First-principles data

Ba1 Co1 Te3 (P6_3/mmc)
functional: r2SCAN
atomic volume: 30.3 Å³/atom

Hf2V5Ni3 (P21/m)
functional: r2SCAN
atomic volume: 14.1 Å³/atom

LiO3 (lithium ozonide) (Imm2)
functional: r2SCAN
atomic volume: 9.8 Å³/atom
lab value: volume = 9.78 Å³/atom (diffraction)

Au1 Ga1 S4 Ti1 (P6_3mc)
functional: r2SCAN+rVV10
atomic volume: 20.1 Å³/atom

Hf1 O6 Sn2 Zr1 (P2_1/m)
functional: r2SCAN+rVV10
atomic volume: 14.7 Å³/atom

Ge1 Se1 Te1 (C2/c)
functional: r2SCAN+rVV10
atomic volume: 30.6 Å³/atom

Fe5Ni5Si6 (Amm2)
functional: r2SCAN
atomic volume: 11.2 Å³/atom

Si3 W4 (P6/mmm)
functional: r2SCAN
atomic volume: 13.9 Å³/atom